formula; symmetry; system; method; result; measured
Ba; Fm-3m; -; rev-vdW-DF2; formation energy 0.02 eV/atom; -
ordered Ge0.5Si0.5O2; P3_121; -; HSE; calculated electronic band gap 6.45 eV; -
MnCaSrO4; I4mm; -; r²SCAN; "highest magnetic moment on any atom 2.40 μ_B; volume magnetization μ_0M 0.00 T; ferromagnetic stabilization energy relative to the lowest competing magnetic order -75 meV per magnetic atom"; -
Zn3CaO4; Pm-3m; -; r²SCAN; "shear modulus G 83 GPa; elastic modulus (E) 212 GPa"; -
ZrW2O8 (zirconium tungstate); C2/m; -; optB86b-vdW; cell volume per atom 14.8 Å3/atom; ZrW2O8 (P213): volume = 17.44 Å³/atom (diffraction)
Co5O8; C2/m; -; r²SCAN; cell volume per atom 9.5 Å3/atom; -
Al4ZnNi; I4_1/amd; -; r²SCAN; "density 4.02 g/cc; E_hull (compound itself excluded from the hull) 8 meV/atom; cohesive energy 3.68 eV/atom; D(E_F) 0.30 per eV per atom"; -
PdSc2Ge(100) slab; P2_1/m; -; the study of adsorption in HSE06+D4 (starting from r2SCAN's structures); O adsorption energy (HSE06+D4) -2.18 eV; -
Zr2Ir6B; Fm-3m; -; r²SCAN; magnetic moment 0.00 μB per atom; -
Nb3V5; Cmmm; -; r²SCAN; calculated electronic band gap 0.00 eV; -
Ir2Fe; Immm; H interstitial defect; r²SCAN; "E_bind (single H interstitial) -0.63 eV; volume occupied by a single inserted H atom 3.5 Å^3; change in total magnetic moment of the cell on adding one H atom 0.43 μ_B; loss of net moment upon insertion of a single hydrogen atom -0.43 μ_B"; -
W2CuTmO8(010) slab; P2/c; -; r²SCAN; specific surface energy 0.51 J/m2; -